DFT results

rock-salt InN [Fm-3m]
functional: GFN1-xTB (tight binding)
compression modulus: 124 GPa
experiment: bulk modulus 170 GPa (rocksalt)

tantalum titanium carbide (Ta5TiC6) [Cmmm]
functional: MACE-MPA-0 (machine-learned potential)
compression modulus: 359 GPa

B2 IrAl [Pm-3m]
functional: DFT (PBEsol)
compression modulus: 250 GPa

LiCdBi [F-43m]
functional: DFT (PBEsol)
compression modulus: 38 GPa

AsIn2N [P-4m2]
functional: DFT (PBEsol)
compression modulus: 84 GPa

As3LaO9 [C2221]
functional: SevenNet-l3i5 (machine-learned potential)
compression modulus: 50 GPa

magnesium cadmium zinc oxide (MgCdZn4O6) [P3m1]
functional: MACE-MPA-0 (machine-learned potential)
compression modulus: 115 GPa

magnesium chromium oxide (MgCr4O8) [F-43m]
functional: MACE-MPA-0 (machine-learned potential)
compression modulus: 108 GPa

Au-In compound AuIn3 [Immm]
functional: MACE-MPA-0 (machine-learned potential)
compression modulus: 41 GPa

MoO9Te2 [Cmmm]
functional: PET-OMAD-S (machine-learned potential)
compression modulus: 130 GPa

β-cobalt metal
functional: DFT-LDA
compression modulus: 272 GPa
experiment: bulk modulus 182 GPa (300 K)

CdMgSSe [Pmm2]
functional: DFT (PBEsol)
compression modulus: 54 GPa

HgSeSnTe [P4/mmm]
functional: PET-OMAD-S (machine-learned potential)
compression modulus: 53 GPa

B3GaSb4 [Amm2]
functional: DFT (r2SCAN)
compression modulus: 84 GPa

tantalum vanadium phosphide (Ta2VP3) [P-6]
functional: vdW-DF-cx
compression modulus: 156 GPa

GeRu4Si3 [R3]
functional: PET-OMat-S (machine-learned potential)
compression modulus: 187 GPa

BiO2TeY [I4mm]
functional: MACE-MPA-0 (machine-learned potential)
compression modulus: 77 GPa

HfSSe [P3m1]
functional: PBE+D3(BJ)
compression modulus: 38 GPa

BeSe [Fm-3m]
functional: GFN1-xTB (tight binding)
compression modulus: 100 GPa
experiment: BeSe (zincblende, F-43m): bulk modulus 92 GPa

tantalum monophosphide (TaP) [I41md]
functional: DFT (PBEsol)
compression modulus: 220 GPa
experiment: bulk modulus 225 GPa (synchrotron XRD in a diamond anvil cell)

Hf3ZrO8 [P1]
functional: MACE-MPA-0 (machine-learned potential)
compression modulus: 202 GPa

nickel mercury carbide (Ni3HgC) [Pm-3m]
functional: DFT (PBE)
compression modulus: 189 GPa

AsIn2Sb [P3m1]
functional: SevenNet-l3i5 (machine-learned potential)
compression modulus: 42 GPa

Nb2SiN [P4/mmm]
functional: PET-OMAD-S (machine-learned potential)
compression modulus: 199 GPa

Fe-Co-Pt compound FeCoPt2 [I-4m2]
functional: MACE-MPA-0 (machine-learned potential)
compression modulus: 221 GPa

lanthanum iron silicide (LaFe3Si2) [P6/mmm]
functional: DFT (PBE)
remark: not the ground state
compression modulus: 133 GPa

h-BN [P63/mmc]
functional: DFT-LDA
compression modulus: 138 GPa
experiment: bulk modulus 36.7 GPa (h-BN)

nitratine (NaNO3) [R-3c]
functional: DFT-LDA
compression modulus: 40 GPa
experiment: bulk modulus 25.8 GPa (298 K)

hafnium zirconium nitride (HfZr3N4) [Cmmm]
functional: PET-OMat-S (machine-learned potential)
compression modulus: 239 GPa

cadmium zinc scandium oxide (CdZnSc4O8) [F-43m]
functional: DFT (PBEsol)
compression modulus: 157 GPa

orthorhombic Li2NiO2
functional: rev-vdW-DF2
compression modulus: 99 GPa

Ni-Mg-Ga compound Ni5Mg4Ga [P4/m]
functional: PET-OMat-S (machine-learned potential)
compression modulus: 96 GPa